{"compound": "Zn2SeTe", "space_group": "Pm", "method": "r2SCAN", "atomic volume [Å³/atom]": 26}
{"compound": "rhombohedral Li2TaNbO6", "space_group": "R-3, rhombohedral", "method": "r²SCAN+rVV10", "atomic volume [Å³/atom]": 10}
{"compound": "cubic AuAgMg2", "space_group": "Fm-3m, cubic", "method": "MACE-MPA-0 (machine-learned potential)", "remark": "without LO-TO splitting", "maximum zone-center phonon frequency (no LO-TO splitting) [cm⁻¹]": 227}
{"compound": "TiTaAgCu2", "space_group": "I4mm", "method": "MACE-MPA-0 (machine-learned potential)", "remark": "without LO-TO splitting", "maximum zone-center phonon frequency (no LO-TO splitting) [cm⁻¹]": 213}
{"compound": "monoclinic ScCu3In2O6", "space_group": "C2/m, monoclinic", "system": "+1.5% [010] uniaxial strain, lateral dimensions fixed", "method": "SevenNet-l3i5 (machine-learned potential)", "elastic strain energy [meV/atom]": 1.490, "uniaxial normal stress (compression negative) [GPa]": 2.269}
{"compound": "double perovskite Ba2CaTeO6", "system": "P = 3 GPa", "method": "r²SCAN+SOC", "remark": "doubtful", "hole effective mass (harmonic mean over directions) [m_e]": 1.571}
{"compound": "CsCl-type ScRu", "system": "P = 4 GPa", "method": "PBEsol", "atomic volume [Å³/atom]": 16, "lab value": "ScRu (Pm-3m) at ambient pressure: volume = 16.43 Å³/atom (diffraction)"}
{"compound": "orthorhombic ScAlN2", "space_group": "Pna21, orthorhombic", "method": "PBE", "ΔH_f [eV per atom]": -1.5}